According to r2SCAN, LiZnF3 (Pm-3m) has an average volume per atom of 12.5 Å3/atom.
At the PET-OMat-S (machine-learned potential) level, hcp Y (P63/mmc) shows an average volume per atom of 32.9 Å3/atom. In experiments on it, the volume is 33.01 Å³/atom (diffraction).
At the PBEsol level, zinc-blende GaP (F-43m) (-1.2% biaxial strain in the (001) plane) shows an average volume per atom of 19.8 Å3/atom. In experiments on unstrained GaP (F-43m), the volume is 20.24 Å³/atom (diffraction).
According to LDA, cassiterite (SnO2) has an average volume per atom of 11.9 Å3/atom. When SnO2 (P42/mnm) is measured, the volume is 11.91 Å³/atom (diffraction).
At the r2SCAN level, tetragonal SrMoO4 shows an average volume per atom of 14.7 Å3/atom. In experiments on it, the volume is 14.64 Å³/atom (298 K, diffraction).
According to PBEsol, 3C-SiC (F-43m) has an average volume per atom of 10.4 Å3/atom. Experiment gives SiC (F-43m) a volume of 10.35 Å³/atom (diffraction).
According to PET-OMAD-S (machine-learned potential), D03 Cu3Al has an average volume per atom of 12.0 Å3/atom.
According to PBEsol, L10 AuCu (P4/mmm) has an average volume per atom of 14.2 Å3/atom. When it is measured, the volume is 14.39 Å³/atom (diffraction).
At the PBE level, AlB2N3 (I-4m2) shows an average volume per atom of 7.4 Å3/atom.
At the PBEsol level, rock-salt CsCl shows an average volume per atom of 41.1 Å3/atom. In experiments on it, the volume is 43.24 Å³/atom (diffraction).
At the PET-OMAD-S (machine-learned potential) level, zinc-blende InAs (F-43m) (at 3 GPa) shows an average volume per atom of 26.9 Å3/atom. When InAs (F-43m) at ambient pressure is measured, the volume is 27.79 Å³/atom (diffraction).
According to PBEsol, Li2RhAl (F-43m) has an average volume per atom of 13.1 Å3/atom. As measured, it has a volume of 13.57 Å³/atom (diffraction).